Computed values

HSE06@PBE predicts that Mg3ZnO4 (P-43m) (-1.5% equibiaxial strain in (001)) has a calculated smallest direct gap of 4.320 eV.
HSE06@PBE predicts that arsenic(V) oxide (Fdd2) has a calculated smallest direct gap of 4.046 eV.
HSE03 gives Mg2CrSeO8 (Amm2) a calculated smallest direct gap of 3.571 eV.
r2SCAN+rVV10 gives YIn4N5 (Immm) a calculated smallest direct gap of 0.377 eV.
HSE predicts that boron arsenide (P3m1) has a calculated smallest direct gap of 1.088 eV. As measured, BAs (zinc blende, F-43m) has a smallest direct gap of 4.12 eV (300 K, spectroscopic ellipsometry).
GGA-PBE predicts that InGaAl2P4 (R3m) (-1% equibiaxial strain in (0001)) has a calculated smallest direct gap of 1.306 eV.
revPBE+SOC gives KMgYN2 (P-4m2) (under 3 GPa pressure) a calculated smallest direct gap of 1.829 eV.
WC gives CdZnO2 (P3m1) (under 20 GPa pressure) (remark: doubtful: the gap is so narrow that the bands may be crossed or inverted) a calculated smallest direct gap of 0.021 eV.